{"compound": "NiSi2", "space_group": "Fm-3m", "experiment": "volume 13.17 Å³/atom (diffraction)", "method": "GFN1-xTB (tight binding)", "V/N [Å³/atom]": 15}